| Formula | Space group | System | Theory | Remark | Result | experiment |
|---|---|---|---|---|---|---|
| orthorhombic Si2CGe | Pmm2 | B dopant on a Si site (next to 2 Ge and 2 Si), 1 out of 16 | PET-OMat-S (machine-learned potential) | - | substitution energy -0.63 eV | - |
| cubic FeCo3(111) slab | Pm-3m | 8.0 Å thick layer | r²SCAN | - | density of states N(E) averaged over approximately EF ± 0.2 eV 0.835 states/eV per atom; spin polarisation of the electronic states near the Fermi level -73.62 %; largest local spin magnetic moment μ_spin 2.991 μB | - |
| Cr3Si-type Nb3Rh | - | neutral vacancy on the Rh sublattice, supercell size: 32 atoms | LDA | - | density of states N(E) averaged over approximately EF ± 0.4 eV 1.005 states/eV per atom | - |
| orthorhombic platinum silicide(010) slab | - | 9.1 Å thick layer | PBE | - | density of states N(E) averaged over approximately EF ± 0.2 eV 0.373 states/eV per atom | - |
| monoclinic In6AlGaN8 | Cm | - | PBE | - | average bond length from Ga to its 4 closest atoms 2.019 Å; average bond length from Al to its 4 closest atoms 1.958 Å | - |
| monoclinic Cr3Fe4 | C2/m | - | MEAM (force field) | - | bulk modulus B0 183 GPa | - |
| Al2AsSb | R3m | - | r²SCAN | - | calculated widest gap in the density of states around EF 0.925 eV; calculated electronic gap between occupied and empty levels 0.925 eV | - |
| rhombohedral LuTlSe2 | R-3m | neutral O interstitial defect, supercell size: 28 atoms | optB88-vdW | - | calculated electronic gap between occupied and empty levels 0.420 eV | - |
| LaCo2Ge | R-3m | - | PBE | doubtful | density of states N(E) averaged over approximately EF ± 0.2 eV 0.733 states/eV per atom | - |
| tetragonal aluminum phosphate(100) slab | I-4 | 10.1 Å thick layer | HSE06@PBE | - | ionization energy 9.74 eV | - |
| rhombohedral BiSbSe2Te | R3m | - | r²SCAN+D3(BJ) | - | unit-cell parameter a 4.174 Å; unit-cell parameter c 29.61 Å; volumetric mass density 6.873 g/cm3; average nearest-neighbor distance ⟨dNN⟩ 2.900 Å; mean interlayer d-spacing 9.870 Å | a = 4.16, c = 29.41 Å (powder XRD of crushed crystals) |
| Na2BiSbO4 | C2 | (100) surface, 5.9 Å film | PBE | - | ionization energy 5.35 eV | - |
| rhombohedral In2Ga2P3As(11-20) slab | R3m | 4.1 Å thick layer | PBE | - | electron affinity 3.61 eV | - |
| monoclinic W2SSe3 | P2/m | two-dimensional (2D) nanosheet, 2-layer slab | r²SCAN | - | ionization energy 4.90 eV | - |
| PaS2 | Fm-3m | - | MACE-MPA-0 (machine-learned potential) | - | highest zone-center phonon frequency of the computed cell 285.3 cm-1 | - |
| BiSbSeTe2 | R3m | - | PET-OMat-S+D3(BJ) (machine-learned potential) | - | cell volume per atom 30.6 A^3/atom | - |